Benchmark for pyrochlore Tm2Mn2O7

Highest zone-center phonon (calculated without LO-TO splitting). Calculations give 727 cm⁻¹ with r2SCAN+U. Experiment gives 597 cm⁻¹ (powder, Raman).

Lattice constant a. Calculations give 9.938 Å with PBE+U. Measurements give 9.847 Å (powder, X-ray diffraction) and 9.852 Å.